{"formula": "B2 FeAl", "xc": "RPBE", "volume [Å³ per atom]": 12, "expt.": "volume = 12.32 Å³/atom (diffraction)"}